Calculated properties

| crystal | symmetry | case | theory | remark | result | observed |
|---|---|---|---|---|---|---|
| BaFePdAs2 | P3m1 | - | r2SCAN | - | E_form -0.63 eV atom⁻¹ | - |
| YCo4Cu | P-6m2 | double counting: fixed, bands: r2scan, kelvin: 600 | r²SCAN+DMFT at 600 K with a fixed double counting, paramagnetic | - | paramagnetic DMFT band gap 0.0 eV; largest persistent on-site moment along one axis in the paramagnetic DMFT solution 0.46 Bohr magnetons; maximum instantaneous local moment along a single axis (DMFT) 1.50 Bohr magnetons | - |
| γ-In2Se3 | - | - | HSE06+D3 | - | B (HSE06) 32 GPa; modulus of rigidity from HSE06 15 GPa; E (HSE06) 39 GPa; mean sound velocity v_m 1.83 km/s; minimum shear modulus 14.8 GPa | bulk modulus 28.2 GPa (powder, synchrotron X-ray diffraction to 3 GPa) |
| Cr2Mn2Al | R-3m | - | r2SCAN | - | ρ_calc 5.66 g/cc; energy relative to the most stable decomposition products 5 meV atom⁻¹; cohesive energy 3.54 eV atom⁻¹; electronic density of states at the Fermi level N(E_F) 0.26 per eV per atom | - |
| Co15Ni2Pd | P-31m | - | r2SCAN | - | net magnetization 1.64 μB/atom | - |
| YBeSiBO6 | P-1 | - | r2SCAN | - | E_form -3.08 eV atom⁻¹ | - |
| PdAs2O6 | P-31m | - | r2SCAN | - | ρ_calc 6.15 g/cc; energy relative to the most stable decomposition products -22 meV atom⁻¹ | - |
| Cs4HgP2 | R-3m | - | r²SCAN+rVV10 | - | incompressibility 15 GPa | - |
| Ba2SrGe2 | P4/mbm | - | r2SCAN | - | ρ_calc 4.73 g/cc; energy relative to the most stable decomposition products 85 meV atom⁻¹; cohesive energy 3.33 eV atom⁻¹; electronic density of states at the Fermi level N(E_F) 0.95 per eV per atom | - |
| Co5Al6 | Immm | - | r2SCAN | - | ρ_calc 5.65 g/cc; energy relative to the most stable decomposition products 47 meV atom⁻¹; cohesive energy 4.57 eV atom⁻¹; electronic density of states at the Fermi level N(E_F) 0.31 per eV per atom | - |
| CrNi2Ga2 | P4/nmm | - | r2SCAN | - | ρ_calc 8.43 g/cc; energy relative to the most stable decomposition products 44 meV atom⁻¹; cohesive energy 3.97 eV atom⁻¹; electronic density of states at the Fermi level N(E_F) 0.40 per eV per atom | - |
| In2Ge2Te | I41/amd | - | r²SCAN+rVV10 | - | incompressibility 47 GPa | - |
| (1-10)-oriented K14AgBiO4(PO4)4 surface | P1 | - | r2SCAN | perhaps lowered by a distortion | surface energy σ 0.41 J/m^2 | - |
| Ni2TiS4 | Cm | - | the RPA on formation and cohesion (on r²SCAN's orbitals) | from hcp Ti | random-phase-approximation (RPA) formation energy -0.79 eV atom⁻¹ | - |
| MnP-type PdGe | - | - | r2SCAN | - | net magnetization 0.00 μB/atom | - |
| Cu2MgSiTe4 | Pc | - | r²SCAN+rVV10 | - | net magnetization 0.00 μB/atom | - |